First-principles data

Hg2BeF4 in No. 13 was studied in HSE06, where its calculated bandgap energy equals 2.94 eV.

Within HSE06, HgSn4Se4 in C2/m is found to have a calculated bandgap energy of 1.01 eV.

Within HSE06, BaIn2Te4 in No. 66 is found to have a calculated bandgap energy of 1.83 eV.

CdCl2 in No. 136 was studied in r²SCAN+rVV10, where its calculated bandgap energy equals 3.19 eV. Measurements on CdCl2 (R-3m) find a band gap of 6.4 eV (single crystal, near-normal-incidence reflectance).